Calculated properties

GdCu5 in P6/mmm, +2% biaxial strain in the (0001) plane by DFT-PBEsol -> V/N 15 Å3/atom; vs measured: unstrained GdCu5 (P6/mmm): volume 14.96 Å³/atom (diffraction)
Ca1 Pb2 Zn2 in #129 by DFT-PBEsol -> ΔE_f -0.1 eV/atom
Al2 N3 Y1 in #36, uniaxially strained by -2% along [010] by SevenNet-0+D3(BJ) (machine-learned potential) -> V/N 12 Å3/atom
Hg1 S1 Se1 Zn1 in #156, at a pressure of 1 GPa by GLLB-SC -> electron effective mass m* 0.08 m_e
Ir1 Ni1 Ru1 Si6 in #107 by SevenNet-0 (machine-learned potential) -> V/N 14 Å3/atom
ordered Zr0.25Ti0.75O2 in #8, (100) in-plane biaxial strain of +1.6% by DFT (LDA) (remark: doubtful) -> harmonic average of the effective mass of holes over crystal directions 4.918 m_e
SrHfI2 in P-3m1 by SevenNet-l3i5 (machine-learned potential) -> lowest zone-centre optic mode frequency (negative when imaginary) 61.13 cm-1
As1 Br1 Zr1, 2D sheet by PW91 -> calculated E_g (direct) 1.785 eV